First-principles data

Ag₂TaNbO₆ (space group R3, No. 146), -2% biaxial strain in the (0001) plane by PET-OMat-S+D3(BJ) (machine-learned potential) -> elastic strain energy 7.483 meV atom⁻¹, mean in-plane stress σ_∥ (positive = tensile) -5.023 GPa
wurtzite gallium antimonide by PET-MAD-S 1.6 (machine-learned potential) -> cell volume per atom 29 Å³ per atom
CdZnS₂ (space group P3m1, No. 156) by Stillinger-Weber (force field) -> lowest ω_opt(Γ) (< 0 if imaginary) 98.31 cm⁻¹
Mo₂Se₃Te (space group P6̄m2, No. 187), P3m1 order with 15% unlike pairs by optB88-vdW (remark: doubtful: it includes the strain energy of another functional's geometry) -> relative energy vs. the P3m1 ordering with 6% heteroatomic pairs 1.099 meV atom⁻¹
magnesium metagermanate (space group P4mm, No. 99), at 0.5 GPa by GW (G₀W₀@LDA) -> calculated electronic band gap 3.6 eV [measured: MgGeO3 (Pbca) at ambient pressure: optical gap = 5.68 eV (polycrystal, 295 K, diffuse reflectance)]
ScInO₃ (space group P6₃/mmc, No. 194) by HSE06 -> calculated smallest direct gap 3.941 eV
Hf₅S₃Se₇ (space group P3m1, No. 156) by r2SCAN+rVV10 -> E_f -1.7 eV atom⁻¹
gallium orthophosphate (space group I4̄, No. 82) by PBE+D4 -> cell volume per atom 14 Å³ per atom [measured: GaPO4 (P3121): volume = 12.74 Å³/atom (293 K, diffraction)]